Q: What does PET-OMAD-S (machine-learned potential) give for Ru₂IrNiSi₈ (R3m)?
A: The V/N is 14.4 Å3/atom.

Task: estimate the r2SCAN result for GeCP₂H₅I₃ (Amm2).
Answer: V/N 25.8 Å3/atom

Task: estimate the SevenNet-0 (machine-learned potential) result for TiMoNb₂Co₈ (P3m1).
Answer: V/N 12.5 Å3/atom

Task: estimate the PBEsol result for SnGe7 (R3m) (+1.5% biaxial strain in the (0001) plane).
Answer: V/N 24.8 Å3/atom

Task: estimate the PET-OMat-S (machine-learned potential) result for In₂PCl (R-3m).
Answer: V/N 25.7 Å3/atom

Task: estimate the PBEsol result for ZrCuPb₂ (P4/nmm).
Answer: V/N 21.1 Å3/atom

Q: What does PBE give for In2GaP2Sb (I4mm)?
A: The V/N is 22.9 Å3/atom.

Task: estimate the MACE-MPA-0 (machine-learned potential) result for Mn3Co6Ga2Ge (P-3m1).
Answer: V/N 11.8 Å3/atom

Q: What does PBEsol give for SnMgTe₂ (R-3m)?
A: The V/N is 28.7 Å3/atom.

Q: What does PBE give for Ti₃CN₂ (Immm) (under biaxial strain of -2.4% in the (001) plane)?
A: The V/N is 9.4 Å3/atom.

Q: What does PBE give for Ag₃CdNiSe₄ (P-43m) (magnetic moments reversed on every other (001) plane)?
A: The V/N is 25.3 Å3/atom.

Task: estimate the PBEsol result for InLiO (P4/mmm) (under biaxial strain of +3% in the (110) plane).
Answer: V/N 13.6 Å3/atom

Task: estimate the PBEsol result for Pt3Zn3Sn2 (Pmm2) (+2% biaxial strain in the (010) plane).
Answer: V/N 17.1 Å3/atom

Q: What does PBE give for Cu2RhPt (P3m1)?
A: The V/N is 13.7 Å3/atom.

Q: What does PET-OMat-S (machine-learned potential) give for CaF2 (P42/mnm) (at 2.5 GPa)?
A: The V/N is 15.9 Å3/atom.
Experimentally, CaF2 (Fm-3m) at ambient pressure has a volume of 13.58 Å³/atom (diffraction).

Q: What does r2SCAN give for Li₂Sr₆SbAsO₁₂ (R-3) (under biaxial strain of +1.6% in the (11-20) plane)?
A: The V/N is 13.9 Å3/atom.